Computed values

r2SCAN+U+rVV10 gives LiMoO2 (space group #166) a volume of 10 Å³ per atom.

PBE gives perovskite-type CeRh3B a volume of 15 Å³ per atom. In the lab, CeRh3B (Pm-3m) shows a volume of 14.56 Å³/atom (diffraction).

PBE gives AgMgVF6 (space group #74) a volume of 16 Å³ per atom.

PBE gives stishovite (SiO2) a volume of 8 Å³ per atom. Measurements on SiO2 (P42/mnm) find a volume of 7.79 Å³/atom (diffraction).

r2SCAN gives La3RhPtAu4 (space group Amm2) a volume of 24 Å³ per atom.

r2SCAN gives CuCoO(AsO4) (space group C2/c) a volume of 11 Å³ per atom.

HSE06+D3 predicts that Pb4BiO4(PO4) (space group #2) has a volume of 16 Å³ per atom. In experiments on it, the volume is 16.56 Å³/atom (diffraction).

r2SCAN predicts that BaCaMgTe2Se (space group #63) has a volume of 32 Å³ per atom.

PBE gives Ni4H3 (space group Pm-3m) a volume of 7 Å³ per atom.

r2SCAN gives Li13Pd3 (space group #83) a volume of 16 Å³ per atom.

r2SCAN gives K2HfF6 (space group #189) a volume of 14 Å³ per atom.

r2SCAN gives IrInSb (space group #216) a volume of 22 Å³ per atom.

r2SCAN predicts that Rb3NaCoH6 (space group #166) has a volume of 21 Å³ per atom.

r2SCAN+rVV10 gives KAs2O3Cl (space group R3m) a volume of 19 Å³ per atom.

r2SCAN gives NaCdIn2Sn (space group P4/nmm) a volume of 28 Å³ per atom.

r2SCAN predicts that KGaTi2O6 (space group #38) (no spin) has a volume of 13 Å³ per atom.